DFT results

Within GW (G0W0@HSE06), substitutional phosphorus on the sulfur site (PS) (site 2 of 3) in La3CuGeS7 (P6_3) (1 out of 14) is found to have a calculated widest gap near the Fermi level of 1.370 eV. Experimentally, undoped La3CuGeS7 (P63) has a band gap of 2.57 eV.